Ge$_2$AsTe (R$\bar{3}$m, no. 166) / r2SCAN+rVV10 / shear modulus 31 GPa / modulus of elasticity 80 GPa
Y$_4$PtS$_2$ (Cmcm, no. 63) / r2SCAN+rVV10 / volume per atom 23.6 A^3/atom
CaNb$_5$In$_4$ (P4/mmm, no. 123), spin-orbit: if heavy / r2SCAN with the coupling to phonons / r2SCAN electronic specific heat coefficient γ, including any spin-orbit correction 27.12 mJ/(mol K²)
BaScInWO6 (F-43m) / r2SCAN / shear modulus 78 GPa / modulus of elasticity 202 GPa
BaMoO4 (I41/amd) / r2SCAN / volume per atom 19.1 A^3/atom [experimental value: BaMoO4 (I41/a): volume 16.67 Å³/atom (298 K, diffraction)]
LaSiAsO$_6$ (P$\bar{6}$c2, no. 188) / HSE06 / calculated E$_{gap}$ 6.18 eV
CaMo$_2$O$_7$ (P2$_1$, no. 4) / r2SCANh / formation enthalpy -2.35 eV per atom
La3Ag (P4/mmm) / r2SCAN+rVV10 / magnetization M 0.00 Bohr magnetons per atom
Hg$_8$Mo$_3$O$_{13}$ (P$\bar{1}$, no. 2) / r2SCAN+rVV10 (remark: without LO-TO splitting) / highest-frequency Γ mode without LO–TO splitting 894 1/cm
MgBiSb$_2$ (R$\bar{3}$m, no. 166) / r2SCAN+rVV10 / magnetization M 0.00 Bohr magnetons per atom
Sr(ClO3)2 (P21) / r2SCAN / magnetization M 0.00 Bohr magnetons per atom
w-BAs(10$\bar{1}$0) surface / r2SCAN+rVV10 / ionization energy 4.83 eV
CoRuSiP (Pmn2$_1$, no. 31) / r2SCAN / calculated density 7.34 g/cm3 / formation energy with respect to competing phases 23 meV atom⁻¹ / cohesive energy per atom 5.34 eV per atom / total density of states (TDOS) at E$_F$ 0.13 per eV per atom
Ca$_7$Si$_{16}$O$_{39}$ (P$\bar{3}$, no. 147) / r2SCAN / calculated E$_{gap}$ 5.94 eV
hexagonal VSi$_2$(10$\bar{1}$1) surface / r2SCAN / surface energy per unit area 2.14 J/m2
SnTe (Pnma, no. 62) / r2SCAN+rVV10 / shear modulus 16 GPa / modulus of elasticity 39 GPa [experimental value: SnTe (Fm-3m): shear modulus 20.8 GPa (isotropic average of measured elastic constants), Young's modulus 51.2 GPa (ultrasonic pulse echo)]